In experiments on SnGeS3 (P21/c), the band gap is 2.23 eV. Within DD-RSH-CAM with spin-orbit coupling, monoclinic SnGeS3 [#14] (on the r2SCAN+rVV10 structure) is found to have a computed lowest direct bandgap of 2.58 eV.
Experiment gives ZnTe (F-43m) a zone-centre TO phonon of 177 cm⁻¹ (zincblende, bulk sample). Within GGA-PBE, ZnTe (zinc telluride) is found to have a long-wavelength transverse optical (TO) phonon frequency of 168 1/cm.